{"compound": "BaSr2AlO4F", "space_group": "I4/mcm", "method": "r²SCAN", "bulk modulus B0 [GPa]": 100}
{"compound": "cubic Fe2MoAl", "space_group": "Fm-3m, cubic", "method": "r²SCAN", "bulk modulus B0 [GPa]": 158}
{"compound": "orthorhombic CaVO3", "space_group": "Pnma", "method": "r2SCAN+U", "bulk modulus B0 [GPa]": 185}
{"compound": "tetragonal Co3Ga2", "space_group": "P4/mmm, tetragonal", "method": "r2SCAN+rVV10", "bulk modulus B0 [GPa]": 189}
{"compound": "hexagonal Ca6MnN5", "space_group": "P6_3/mcm, hexagonal", "method": "r²SCAN", "bulk modulus B0 [GPa]": 84}
{"compound": "triclinic Na8Ti5O14", "space_group": "P-1, triclinic", "method": "r2SCAN+U", "bulk modulus B0 [GPa]": 83}
{"compound": "orthorhombic Ag3AsS4", "space_group": "Pmn2_1, orthorhombic", "method": "r2SCAN+rVV10", "bulk modulus B0 [GPa]": 49}
{"compound": "Cu2V2O7", "space_group": "P-1", "method": "r2SCAN+U", "bulk modulus B0 [GPa]": 82, "experiment": "bulk modulus 67 GPa (give or take 8, at room temperature, by x-ray diffraction under pressure, on a single crystal)"}
{"compound": "hexagonal Co3Si", "space_group": "P6_3/mmc, hexagonal", "method": "revTPSS", "bulk modulus B0 [GPa]": 285}
{"compound": "tetragonal Ta3Pd7Au2", "space_group": "I4/mmm, tetragonal", "method": "r²SCAN", "bulk modulus B0 [GPa]": 225}
{"compound": "orthorhombic Mn2Ir", "space_group": "Cmcm, orthorhombic", "method": "r²SCAN", "bulk modulus B0 [GPa]": 157}
{"compound": "orthorhombic Sc4Pt7Si2", "space_group": "Pbam, orthorhombic", "method": "r²SCAN", "bulk modulus B0 [GPa]": 178}